PBEsol gives LaYCu₂Sb₄ in P4mm, No. 99 ((110)-plane biaxial strain: +2.4%) a length of lattice vector a of 4.317 Å, a length of lattice vector c of 10.21 Å, a volumetric mass density of 7.351 g/cc, an average nearest-neighbor distance of 2.866 Å, a distance from copper to the closest atom in its first coordination shell of 2.653 Å and a maximum first-shell Cu–neighbour separation r_max of 2.653 Å. PBE predicts that Cs₂Ge₂Cl₃Br₃ in P4̄m2, No. 115 has a length of lattice vector a of 5.491 Å, a length of lattice vector c of 10.95 Å, a volumetric mass density of 3.809 g/cc, an average nearest-neighbor distance of 2.945 Å, a distance from cesium to the closest atom in its first coordination shell of 3.815 Å and a maximum first-shell Cs–neighbour separation r_max of 3.940 Å. PBEsol gives Cd₃MnAs₂I₂ in P3m1, No. 156 a length of lattice vector a of 4.461 Å, a length of lattice vector c of 14.82 Å, a volumetric mass density of 5.175 g/cc, an average nearest-neighbor distance of 2.611 Å, a distance from arsenic to the closest atom in its first coordination shell of 2.398 Å and a maximum first-shell As–neighbour separation r_max of 2.580 Å. PBE gives rock-salt ScSe in Fm-3m a length of lattice vector a of 5.482 Å, a volumetric mass density of 4.997 g/cc and an average nearest-neighbor distance of 2.741 Å. In experiments on it, a = 5.398 Å (NaCl type, 298 K). PBEsol predicts that LiCu4BiO4 in C2 has a length of lattice vector a of 7.855 Å, a b lattice parameter of 7.997 Å, a length of lattice vector c of 5.563 Å, a volumetric mass density of 6.716 g/cc, an average nearest-neighbor distance of 1.884 Å and a lattice parameter β (conventional cell) of 130.9 °. r2SCAN gives stannite copper cadmium tin selenide (uniaxial strain ε = +2% along [110]) a length of lattice vector a of 5.916 Å, a length of lattice vector c of 11.31 Å, a volumetric mass density of 5.655 g/cc, an average nearest-neighbor distance of 2.477 Å, a distance from tin to the closest atom in its first coordination shell of 2.583 Å and a maximum first-shell Sn–neighbour separation r_max of 2.591 Å. Experiment gives unstrained Cu2CdSnSe4 (tetragonal, I-42m) a = 5.826 Å and a density of 5.77 g/cm³. PBEsol predicts that body-centered cubic barium metal has a length of lattice vector a of 4.893 Å, a volumetric mass density of 3.893 g/cc, an average nearest-neighbor distance of 4.237 Å and a shortest interatomic distance involving Ba of 4.237 Å. As measured, Ba (Im-3m) has a = 5.015 Å (bcc) and a density of 3.62 g/cm³ (298 K). PBE+U gives Eu₂Ir₃Zn₁₀ in P4/mbm, No. 127 a length of lattice vector a of 8.893 Å and a length of lattice vector c of 6.804 Å. r2SCAN gives Al₃AsSb₂ in Imm2, No. 44 a length of lattice vector a of 4.251 Å, a b lattice parameter of 12.76 Å, a length of lattice vector c of 6.010 Å, a volumetric mass density of 4.069 g/cc and an average nearest-neighbor distance of 2.538 Å. r2SCAN predicts that Hg₃Zn₃SeTe₅ in P3m1, No. 156 has a length of lattice vector a of 4.420 Å, a length of lattice vector c of 21.96 Å, a volumetric mass density of 6.769 g/cc and an average nearest-neighbor distance of 2.677 Å. PBEsol predicts that monoclinic ZrO2 in P21/c (+2.4% uniaxial strain along [100]) has a length of lattice vector a of 5.254 Å, a b lattice parameter of 5.167 Å, a length of lattice vector c of 5.298 Å, a volumetric mass density of 5.789 g/cc, an average nearest-neighbor distance of 2.090 Å and a distance from zirconium to the closest atom in its first coordination shell of 2.058 Å. In experiments on ZrO2 (P21/c), a = 5.151, b = 5.212, c = 5.317 Å (high-resolution neutron powder diffraction, on the paper's own axes). In experiments on unstrained ZrO2 (monoclinic baddeleyite, P21/c), the density is 5850 kg/m³ (298 K). LDA gives CrMnV₂O₈ in C2/m, No. 12 a length of lattice vector a of 8.063 Å, a b lattice parameter of 5.506 Å, a length of lattice vector c of 5.978 Å, a volumetric mass density of 4.216 g/cc, an average nearest-neighbor distance of 1.737 Å and a lattice parameter β (conventional cell) of 91.27 °. PBE+U gives Li5Sn2Ni5O12 in C2 a length of lattice vector a of 5.211 Å, a b lattice parameter of 9.053 Å, a length of lattice vector c of 9.952 Å and a lattice parameter β (conventional cell) of 100.6 °. PBEsol predicts that TlGaZr2O6 in Amm2 has a length of lattice vector a of 7.986 Å, a b lattice parameter of 5.737 Å, a length of lattice vector c of 6.223 Å, a volumetric mass density of 6.436 g/cc and an average nearest-neighbor distance of 2.041 Å. PBEsol predicts that lead zirconate titanate 50/50 in Pmm2, No. 25 ((001)-plane biaxial strain: +1.5%) has a length of lattice vector a of 4.072 Å, a b lattice parameter of 8.060 Å, a length of lattice vector c of 4.159 Å and a volumetric mass density of 7.903 g/cc. PBE gives RuAsP in Pmn21 (-2.25% uniaxial strain along [001]) a length of lattice vector a of 2.955 Å, a b lattice parameter of 5.365 Å, a length of lattice vector c of 5.947 Å, a volumetric mass density of 7.292 g/cc, an average nearest-neighbor distance of 2.337 Å and a distance from ruthenium to the closest atom in its first coordination shell of 2.316 Å. Experimentally, unstrained RuAsP (loellingite, Pnnm) has a density of 7.41 g/cm³ (298 K). PBEsol predicts that wurtzite GaP in P63mc has a length of lattice vector a of 3.831 Å, a length of lattice vector c of 6.316 Å, a volumetric mass density of 4.167 g/cc, an average nearest-neighbor distance of 2.351 Å and a shortest interatomic distance involving Ga of 2.351 Å. When GaP (P63mc) is measured, a = 3.839, c = 6.34 Å (nanostructure, powder X-ray diffraction). When GaP (cubic -43m, F-43m) is measured, the density is 4130 kg/m³, or 4.13 g/cm³. PBEsol gives NaNiSe₂ in C2/c, No. 15 ((001)-plane biaxial strain: -1%) a length of lattice vector a of 6.803 Å, a b lattice parameter of 9.768 Å, a length of lattice vector c of 5.326 Å, a volumetric mass density of 4.865 g/cc, an average nearest-neighbor distance of 2.469 Å and a distance from nickel to the closest atom in its first coordination shell of 2.276 Å. rev-vdW-DF2 predicts that hexagonal boron nitride (uniaxial strain ε = -1% along [11̄00]) has a length of lattice vector a of 2.493 Å, a length of lattice vector c of 6.544 Å, a volumetric mass density of 2.326 g/cc, an average nearest-neighbor distance of 1.438 Å, a distance from boron to the closest atom in its first coordination shell of 1.438 Å and a maximum first-shell B–neighbour separation r_max of 1.446 Å. When unstrained BN (hexagonal, P63/mmc) is measured, a = 2.5, c = 6.7 Å. When unstrained BN (layered, graphite-like, P63/mmc) is measured, the density is 2.25 g/cm³. PBE predicts that Mg5Zn2O7 in C2/m (+3% biaxial strain in the (100) plane) has a length of lattice vector a of 12.96 Å, a b lattice parameter of 3.114 Å, a length of lattice vector c of 7.627 Å, a volumetric mass density of 4.242 g/cc, an average nearest-neighbor distance of 2.111 Å and a distance from oxygen to the closest atom in its first coordination shell of 2.091 Å. PBEsol predicts that Cd2SSe in P3m1 (P3m1 order with 50% unlike pairs) has a length of lattice vector a of 4.204 Å, a length of lattice vector c of 20.60 Å, a volumetric mass density of 5.307 g/cc and an average nearest-neighbor distance of 2.548 Å. r2SCAN predicts that LuScSi₂O₇ in C2/c, No. 15 has a length of lattice vector a of 10.29 Å, a b lattice parameter of 8.700 Å, a length of lattice vector c of 6.657 Å, a volumetric mass density of 4.840 g/cc, an average nearest-neighbor distance of 1.721 Å and a lattice parameter β (conventional cell) of 116.6 °. PBE gives Mn₂PBr in Cm, No. 8 a length of lattice vector a of 6.794 Å, a b lattice parameter of 3.626 Å, a length of lattice vector c of 6.487 Å, a volumetric mass density of 4.603 g/cc, an average nearest-neighbor distance of 2.397 Å and a lattice parameter β (conventional cell) of 94.66 °. PBEsol predicts that a nanosheet of tungsten telluride has a length of lattice vector a of 3.496 Å, an average nearest-neighbor distance of 2.713 Å, a vertical distance between the top and bottom atoms of 3.626 Å, a distance from tellurium to the closest atom in its first coordination shell of 2.713 Å and a maximum first-shell Te–neighbour separation r_max of 2.713 Å.